DFT results

1. 1T-vanadium ditelluride [P-3m1, no. 164]: PW91 density of states within about 0.2 eV of the Fermi level 0.695 states/eV per atom, mean Fermi velocity 3.192 10⁵ m/s, spin polarisation near the Fermi level 0.20 %, largest spin moment on one atom 0.652 μB
2. C2 N4 O1 Y2 [C2/c, no. 15]: DFT (PBE) (remark: doubtful) hole mass (harmonic mean over directions) 1.605 m_e
3. O6 Pb2 Sn1 Ti1 [P4mm, no. 99]: SevenNet-l3i5 (machine-learned potential) volume 13.8 Å³/atom
4. Au1 Rb1 Se1 [Cmcm, no. 63]: MACE-MPA-0 (machine-learned potential) energy of formation -0.77 eV/atom
5. Mn1 Si1 Y1 [P4/nmm, no. 129]: DFT (PBEsol) lattice constant a 3.876 Å, lattice constant c 7.082 Å, density 5.367 g/cm³, mean distance to the nearest neighbour 2.564 Å; vs expt.: a = 3.978, c = 7.152 Å (powder X-ray diffraction)
6. F7 K2 Mn2 Na1 [I4/mmm, no. 139]: DFT (r2SCAN) net moment 0.00 μB/atom
7. ordered Ga0.5Al0.5 [R-3m, no. 166]: rSCAN (remark: doubtful: it includes the strain energy of another functional's geometry) energy relative to the Cm structure 0.01 meV/atom
8. Bi1 Ge1 In1 Te4, sheet: DFT (PBEsol) (remark: doubtful) electron affinity 4.92 eV